Calculated properties

[PBEsol] Ta6Pt7 (R-3m): single-crystal elastic constant C33 = 480.2 GPa, single-crystal elastic constant C44 = 34.16 GPa, Voigt-Reuss-Hill Poisson ratio ν_VRH = 0.359, aggregate compressional wave velocity V_P = 4.455 km/s, transverse sound velocity v_t of the polycrystalline aggregate = 2.089 km/s, Debye temperature from elastic wave velocities = 276.0 K
[PBEsol] Cs2UO2Cl4 (C2/m) (remark: without LO-TO splitting): maximum zone-center phonon frequency (no LO-TO splitting) = 885 cm⁻¹; vs experiment: highest zone-centre phonon 922 cm⁻¹ (infrared spectroscopy)